Calculated properties

In experiments on CdCr2S4 (Fd-3m), a = 10.19 Å (spinel) and the density is 4.23 g/cm³ (spinel, experimental density). At the DFT (PBE) level, spinel CdCr₂S₄ shows a cell length a of 10.31 Å, a density ρ of 4.177 g cm⁻³, a mean nearest-neighbour (NN) spacing of 2.437 Å and a mean bond length at the Cr site for 6-fold coordination of 2.424 Å.
According to r2SCAN meta-GGA, a (010) film of MgZn2O3 (about 15 Å thick ({110} on the underlying cubic axes), with Co for the outermost Zn) has an electron affinity of 4.57 eV.
At the r2SCAN meta-GGA level, ZrSnGe4Si2O16 in Cm shows a ΔEf of -2.27 eV per atom.
According to DFT (PBE), N substituting for O in hexagonal LiO in P63/mmc (1 in 16) has a cell length a of 3.167 Å, a lattice constant c of 7.714 Å, a d_avg (doped site to nearest atom) of 1.432 Å and a relative change in volume per atom of 0.968 %.
According to HSE06@PBE, a sheet of As2Sb2SeTe5 has a theoretical band gap of 0.67 eV.
According to DFT (PBE), Cd substituting for Ga in GaAlB2N4 in P3m1 (1 in 4) has a cell length a of 2.889 Å, a lattice constant c of 9.689 Å, a doped-site bond distance d_avg, averaged over the 4 nearest neighbours of 2.082 Å and a relative change in volume per atom of 2.163 %.
According to r2SCAN meta-GGA, a (010)-oriented Al₅P₃As₂ surface in Imm2 (9.8-Å-thick slab) has an ionization potential (IP) of 5.90 eV.
According to DFT-LDA, a neutral Mo-on-Ta antisite in TaMoSe4 in P-6m2 (under -0.75% of biaxial strain in the (0001) plane, 24-atom cell) (remark: doubtful) has an electronic density of states near the Fermi level (within about 0.4 eV) of 0.329 states/eV per atom.
According to r2SCAN meta-GGA, Ga3Al5As8 in Cm has a hole effective mass (harmonic mean over directions) of 0.204 m₀.
According to PBE+D3, the neutral Rb self-interstitial in Cs₂Rb₂Cl₃Br in Pmm2 (biaxially strained by +0.8% in the (100) plane (tetragonal {110}), cell of 32 atoms, relative to the elemental phases) (remark: doubtful: it includes the strain energy of another functional's geometry) has a defect formation energy of 2.79 eV.
According to DFT (PBE), a neutral B interstitial in GaBP2 in P3m1 (36-atom cell, from the pure elements) (remark: doubtful: it includes the strain energy of another functional's geometry) has a defect formation energy of 2.89 eV.
At the PBE+D3(BJ) level, HfZrBr2Cl6 in P1 shows a mean Br NN distance of 2.551 Å.
Measurements on C (graphene, P63/mmc) find a work function of 4.6 eV (monolayer). At the DFT-LDA level, a free-standing 2D crystal of graphite (C) in P6₃/mmc (2-layer) (remark: doubtful) shows a WF of 4.52 eV.
At the BLYP level, Li₃Bi in Immm shows an average volume per atom of 19.6 Å^3/atom.
At the DFT (PBE) level, the neutral Ga vacancy in In₂GaAlN₄ in Pm (32-atom cell, μi = μi(pure element)) shows a defect formation energy of 7.11 eV.
At the DFT (PBE) level, a (10-10)-oriented Al₂InN₃ surface in P-3m1 (13.1-Å-thick slab) shows a γ_surf of 2.67 J/m^2.
At the DFT (PBEsol) level, Au₂As₃ in C2/m shows an average volume per atom of 21.8 Å^3/atom.
At the SevenNet-l3i5 (machine-learned potential) level, the neutral Sb vacancy (next to 1 Al and 3 Ga) in In₂GaAl₂Sb₅ in Cm (30-atom cell, μi = μi(pure element)) shows a defect formation energy of 2.15 eV.
At the PBE+D3 level, the (110) surface of B2 MgAu in Pm-3m (20.8 Å film) (remark: doubtful: it includes the strain energy of another functional's geometry) shows a γ_surf of 1.41 J/m^2.
At the DFT (PBE) level, the (101) surface of β-Cu2HgI4 in I-42m (16.7 Å film) shows a mean nearest-neighbour (NN) spacing of 2.635 Å, a height difference between the highest and lowest nuclei in the film of 15.63 Å and a separation of the closest pair of atoms of 2.545 Å.
At the HSE06 hybrid DFT level, the (11-20) surface of InAlAsSb in P3m1 (10.8 Å film) shows an ionization potential (IP) of 5.35 eV.
According to HSE06@PBE, InAlPAs in R3m has a theoretical direct band gap of 1.520 eV.
According to DFT (PBE), La4As3N in Pm-3m has a ΔEf of -1.27 eV per atom.
At the mBJ level, Mo substituting for V in KVH3 in Pm-3m (1 in 8) shows a net spin magnetic moment per cell of 1 μ_B and a largest local spin magnetic moment μ_spin of 2.626 μ_B.
At the DFT (PBE) level, ScInGa2O6 in P-3m1 shows a hole effective mass (harmonic mean over directions) of 2.276 m₀.
At the PBEsol+U level, Cu4IBr3 in P-43m shows a theoretical band gap of 1.47 eV.
At the PET-OMat-S (machine-learned potential) level, a (001)-oriented rock-salt PbSe surface (6.1-Å-thick slab) shows a γ_surf of 0.10 J/m^2.
At the r2SCAN meta-GGA level, a (110)-oriented HfZrC₂ surface in P4/mmm (9.4-Å-thick slab) shows a mean nearest-neighbour (NN) spacing of 2.281 Å, a height difference between the highest and lowest nuclei in the film of 7.008 Å and a separation of the closest pair of atoms of 2.215 Å.
At the DFT (PBE) level, V substituting for Ta in TaNb3 in Fm-3m (1 in 8) (remark: doubtful) shows an electronic density of states near the Fermi level (within about 0.4 eV) of 1.395 states/eV per atom.
According to DFT-LDA, MoSSe in P6₃mc has a hole effective mass (harmonic mean over directions) of 0.773 m₀.
According to DFT (PBEsol), the (11-20) surface of FeMo2 in P-3m1 (4.3 Å film) has a γ_surf of 2.81 J/m^2.
At the DFT-LDA level, the neutral Hg vacancy in MgHg₂N₂ in P-3m1 (calculated in a cell of 35 atoms) shows an electronic density of states near the Fermi level (within about 0.4 eV) of 0.486 states/eV per atom.